Calculated properties

Within DFT-r2SCAN, CoNi (R-3m) is found to have a heat of formation of 0.02 eV/atom.

Within PBEsol, at the ground state's structure, monoclinic B1 I1 N2 Sr2 (P21/m, #11) is found to have an estimated EC − E_5d(Ce³⁺) of 0.38 eV.

Within DFT-r2SCAN, hexagonal Ca1 Ni2 Zn3 (P6/mmm, #191) is found to have a cell volume per atom of 15.4 Å³/atom.

Within r2SCAN+D4, the (40-1) surface of NbIrMoS7 (C2/m) is found to have a surface energy γ of 0.29 J/m2.

Experiment gives Sb1 Si1 Te3 (R-3) a band gap of 0.6 eV (powder, optical absorption edge). rhombohedral Sb1 Si1 Te3 (R-3, #148) (start: r²SCAN) was studied in GW (G0W0@r2SCAN), where its calculated VBM–CBM gap equals 0.78 eV.

tetragonal Ni2 Pt1 Si1 (I4/mcm, #140) was studied in DFT-r2SCAN, where its incompressibility equals 231 GPa.

A (110) slab of orthorhombic Mn2 O4 Sc1 (Imma, #74) was studied in DFT-r2SCAN, where its surface energy γ equals 0.94 J/m2.

Within DFT-r2SCAN, a (101) slab of orthorhombic Ge1 Pd1 Ti1 (Pnma, #62) is found to have a surface energy γ of 1.90 J/m2.

A (011) slab of orthorhombic Fe3 Ir13 (Amm2, #38) was studied in DFT-r2SCAN, where its surface energy γ equals 2.74 J/m2.

Within HSE06 with spin-orbit coupling where it matters, averaged at 300 K, over all directions, tetragonal Ag2 Be1 Ge1 Se4 (I-4, #82) is found to have an average effective mass of holes with the HSE06 hybrid functional of 0.59 mₑ.

Ti15WS32 (R-3m) (no spin) was studied in r2SCANh, where its crystal density equals 3.41 g/cm^3.

Within DFT-r2SCAN, a (01-11) slab of trigonal Ir3 Li1 Ti2 (P-3m1, #164) is found to have a surface energy γ of 2.77 J/m2.

tetragonal Ba4 Hf3 S10 (I4/mmm, #139) was studied in r2SCAN+rVV10, where its ionisation energy of a hydrogen-like donor equals 5.9 meV, its effective Bohr radius of a hydrogenic donor equals 27.4 angstrom and its effective static dielectric constant seen by a point charge equals 41.4.

YFe4P2 (P42/mnm) was studied in DFT-r2SCAN, where its G equals 64 GPa and its Young's modulus equals 167 GPa.

Within DFT-r2SCAN, rhombohedral As1 Ge2 Pd8 (R-3c, #167) is found to have a crystal density of 10.77 g/cm^3, a decomposition energy ΔEd (compound minus competing phases) of 26 meV per atom, a cohesive energy per atom of 4.36 eV/atom and a D(EF) of 0.45 per eV per atom.

monoclinic Cu24 P7 S16 Se16 Ta1 (Cm, #8) was studied in r2SCANh, where its cell volume per atom equals 18.9 Å³/atom.